CuPt-ordered In0.5Ga0.5As (biaxial ε_∥ = +4.5%, (0001) plane) was studied in PBE, where its volume equals 28.9 Å³/atom. Within PBE+D3(BJ), MoVS4 (P-6m2) (-0.5% biaxial strain in the (0001) plane) is found to have a lattice constant a of 3.129 Å, a lattice constant c of 11.83 Å, a density of 4.554 g/cm³, a mean distance to the nearest neighbour of 2.368 Å, a shortest distance from Mo to its first shell of neighbours of 2.394 Å and a longest distance from Mo to its first shell of neighbours of 2.394 Å. cadmium monosulfide (#186) was studied in Stillinger-Weber (force field), where its volume equals 24.8 Å³/atom. Experimentally, CdS (F-43m) has a volume of 24.81 Å³/atom (diffraction). Within revTPSS, RbMgBi (#129) (constrained to the KMgBi lattice) is found to have a mean electron mass of 0.08 m_e. Within PBEsol, B1 hafnium(III) nitride is found to have a volume of 11.3 Å³/atom. Experimentally, HfN (Fm-3m) has a volume of 11.53 Å³/atom (diffraction). Within PBE, monoclinic hafnium(IV) oxide (biaxial ε_∥ = -0.5%, (100) plane) is found to have a lattice constant a of 5.187 Å, a lattice constant b of 5.191 Å, a lattice constant c of 5.316 Å, a density of 9.910 g/cm³, a mean distance to the nearest neighbour of 2.091 Å and a shortest distance from Hf to its first shell of neighbours of 2.057 Å. Experimentally, HfO2 (P21/c) has a = 5.116, b = 5.172, c = 5.295 Å (on the paper's own axes). Experimentally, unstrained HfO2 (monoclinic, baddeleyite type, P21/c) has a density of 10.108 g/cm³ (298 K, X-ray density). Within PBEsol, GeZnO2 (#166) is found to have a mean electron mass of 0.16 m_e. BNT (#146) (at a pressure of 4 GPa) was studied in GLLB-SC, where its mean electron mass equals 1.37 m_e. Within PBE+D3(BJ), In3GaSe3S (P3m1) (-0.8% biaxial strain in the (0001) plane) is found to have a strain normal to the (0001) plane of 0.607 %. Within MACE-MPA-0 (machine-learned potential), Sc5Al3N8 (P-6m2) is found to have an energy of formation of -1.56 eV/atom. Within rev-vdW-DF2, MnTe2 (Pa-3) is found to have a lattice constant a of 6.599 Å, a density of 7.168 g/cm³, a mean distance to the nearest neighbour of 2.716 Å and a shortest distance from Mn to another atom of 2.716 Å. Measurements on MnTe2 (Pa-3) find a = 6.95 Å (C2 (pyrite type), diffraction) and a density of 6.15 g/cm³ (from lattice constant). ScBN2 (#156) (at a pressure of 5 GPa) was studied in TASK, where its theoretical smallest direct gap equals 2.769 eV. Sn2GeSi3N8 (#6) (biaxial ε_∥ = -1%, (001) plane) was studied in MACE-MPA-0 (machine-learned potential), where its volume equals 12.6 Å³/atom. chalcopyrite CGSe was studied in r²SCAN+D4, where its theoretical band gap equals 0.63 eV. Experiment gives it a band gap of 1.7 eV (experimental value quoted from Samanta). Within PBE, Ga3Ti2AlO9 (#164) is found to have a theoretical smallest direct gap of 0.395 eV. RhPd2 (#12) (-2.25% strain along [100], no Poisson relaxation) was studied in PET-MAD-S 1.6 (machine-learned potential), where its energy relative to the unstrained cell equals 8.280 meV/atom and its uniaxial stress, positive in tension equals -8.403 GPa. Ta3W2N5 (#38) (constrained to the Ta3Nb2N5 lattice) was studied in r²SCAN, where its mean distance to the nearest neighbour equals 2.225 Å and its mean distance from the W site to its 6 nearest neighbours equals 2.221 Å. Within PBE, TaWTe8 (#89) is found to have a volume of 30.1 Å³/atom. Within SCAN, Heusler LiAg2In (#225) (ε_[111] = +2%, uniaxial) is found to have a density of states within about 0.2 eV of the Fermi level of 0.268 states/eV per atom and a mean Fermi velocity of 12.82 10⁵ m/s. h-BN (P63/mmc) was studied in LDA, where its mean electron mass equals 0.48 m_e. Hf4NbN5 (#139) (biaxial ε_∥ = +2.4%, (100) plane) was studied in PBE (remark: doubtful), where its density of states within about 0.2 eV of the Fermi level equals 0.344 states/eV per atom. Within PBE, cubic lanthanum iron oxide (#221) (at a pressure of 2 GPa) is found to have a volume of 11.4 Å³/atom. Measurements on LaFeO3 (Pnma) at ambient pressure find a volume of 12.10 Å³/atom (50 K, diffraction). TiWC (#156) was studied in RPBE, where its density of states within about 0.2 eV of the Fermi level equals 0.315 states/eV per atom and its mean Fermi velocity equals 2.132 10⁵ m/s. InGaAsSb (Pm) was studied in PBE+D3 (remark: doubtful: it includes the strain energy of another functional's geometry), where its energy relative to the Pmm2 order equals 3.324 meV/atom. Within PBE, HfWN2 (P-3m1) is found to have a density of states at the Fermi level of 0.182 states/eV per atom and a mean Fermi velocity of 4.160 10⁵ m/s. Si7Ge3Sn4 (#160) (at a pressure of 4.5 GPa) was studied in PBE, where its density of states within about 0.4 eV of the Fermi level equals 0.130 states/eV per atom. fluorite cadmium difluoride (#225) was studied in HSE06, where its theoretical band gap equals 5.21 eV. When it is measured, the band gap is 8.0 eV (approximate). NdGaGe (#187) was studied in PBE (remark: not the ground state), where its net moment equals 1.19 μB/atom. Within WC, zinc-blende cadmium(II) telluride (biaxial ε_∥ = -1.2%, (001) plane) is found to have an energy relative to the unstrained cell of 1.313 meV/atom and a mean in-plane stress, positive in tension of -0.510 GPa. Sn2Ge2SeTe3 (#8) (ε_[001] = +0.8%, uniaxial) was studied in PET-OMat-S (machine-learned potential), where its volume equals 29.8 Å³/atom. WMo2 (#69) (biaxial ε_∥ = +1.5%, (001) plane) was studied in PBE, where its lattice constant a equals 3.217 Å, its lattice constant b equals 4.549 Å, its lattice constant c equals 13.29 Å, its density equals 12.83 g/cm³, its mean distance to the nearest neighbour equals 2.735 Å and its shortest distance from W to its first shell of neighbours equals 2.739 Å. gamma-HMnO2 ([100], [010] shear strain component = +2.25%) was studied in PBE, where its largest spin moment on one atom equals 3.809 μB.